LDA gives Cu2HgSnS4 (I-42m) a calculated energy gap of 0.00 eV. As measured, it has a band gap of 0.9 eV (powder, diffuse reflectance).
M06-SX predicts that Mg1 O3 Zn2 (#119) (pressure: 5 GPa) has a calculated energy gap of 3.58 eV. Experimentally, Mg1 O3 Zn2 (alloy, P63mc) has a band gap of 3.99 eV (film, optical transmission).
M06-SX gives Mg6SnAl (P4/mmm) (on the lattice of Mg6GaAl) a calculated energy gap of 0.00 eV.
HSE06 gives Br3 Cl3 K2 Te1 (#8) a calculated energy gap of 3.17 eV.
DD-RSH-CAM predicts that wurtzite BAs has a calculated energy gap of 1.81 eV. In the lab, BAs (cubic, F-43m) shows a band gap of 1.81 eV.
HSE06 predicts that C1 In1 Li1 (#216) has a calculated energy gap of 0.82 eV.
GGA-PBEsol predicts that As1 B2 Na6 P3 (#146) has a calculated energy gap of 1.64 eV.
HSE06 gives C3 Ge1 Si4 (#215) a calculated energy gap of 0.00 eV.
GGA-PBEsol predicts that Al1 Cu1 V2 (#123) has a calculated energy gap of 0.00 eV.
HSE06 gives TaRh2Zn (Pmmm) a calculated energy gap of 0.00 eV.
r2SCAN+D4 predicts that Al1 In1 P1 Sb1 (#160) (uniaxial strain ∥ [1-100]: +2.4%, transverse dimensions constant) has a calculated energy gap of 0.00 eV.
MGGAC gives S2 Sn1 (#33) a calculated energy gap of 2.89 eV. Experiment gives S2 Sn1 (CdI2 type, berndtite, P-3m1) a band gap of 2.2 eV.
DD-r2SCANH gives MgZnO2 (Pmn21) a calculated energy gap of 4.73 eV. Experiment gives MgZnO2 (alloy, P63mc) a band gap of 4.5 eV (film).
HSE06 predicts that Co1 Nb1 Pb1 (#216) (in the NbIrPb lattice) (remark: doubtful: the gap is so narrow that the bands may be crossed or inverted) has a calculated energy gap of 0.08 eV.
WC gives As1 K2 Mg2 P1 (#99) (1/1 superlattice) a calculated energy gap of 1.41 eV.
GGA-PBEsol gives Hg1 Mg1 Se2 (#123) a calculated energy gap of 0.00 eV.
RS-DDH+SOC predicts that Ag2 Mg1 S4 Si1 (#121) (pressure: 4 GPa) has a calculated energy gap of 3.07 eV.
GAM gives Cl1 Cs1 H1 O1 Rb1 (#1) (+0.75% equibiaxial strain in (001)) a calculated energy gap of 2.87 eV.
r²SCAN gives CdSnN2 (I-42d) (on the lattice of CdGeN2) a calculated energy gap of 0.22 eV.
r²SCAN gives Cd2Sn2As2BiSb (C2) (+1.2% uniaxial strain along [100]) (remark: doubtful: the gap is so narrow that the bands may be crossed or inverted) a calculated energy gap of 0.04 eV.
r2SCAN+D4 predicts that Ba1 Ca2 Na3 P2 Sb1 (#38) has a calculated energy gap of 1.18 eV.
HISS predicts that Co1 I6 Pb2 (#12) has a calculated energy gap of 2.89 eV.
OFR2 gives N4 Nb2 V1 Zr1 (#156) (in the ZrTaNb2N4 lattice) a calculated energy gap of 0.00 eV.
SOGGA gives Ge3 Pt4 Si1 (#25) (in the Sn4SiGe3 lattice) a calculated energy gap of 0.00 eV.
N12-SX predicts that Cd1 Cu3 (#221) (in the Au3Cd lattice) has a calculated energy gap of 0.00 eV.
r²SCAN predicts that Ba1 Cu2 S2 (#141) has a calculated energy gap of 1.79 eV. In experiments on Ba1 Cu2 S2 (phase not stated), the band gap is 2.3 eV.
HSE06 gives SnGeO2 (P4/nmm) (+2% uniaxial strain along [100]) a calculated energy gap of 1.22 eV.
HISS predicts that Rb2OsO2F4 (C2/m) (+2.25% shear strain between [010] and [100]) has a calculated energy gap of 4.19 eV.
HSE06 predicts that Al1 In1 Mo2 O8 (#164) has a calculated energy gap of 4.09 eV.
LDA predicts that CdZn2O3 (P31m) (on the lattice of MgZn2O3) has a calculated energy gap of 0.21 eV.
HSE06 predicts that C2 Ge1 Si7 (#160) (-2% equibiaxial strain in (0001)) has a calculated energy gap of 0.00 eV.
HSE06 predicts that Ba1 Ge1 O3 (#148) (+0.5% equibiaxial strain in (11-20)) has a calculated energy gap of 5.05 eV.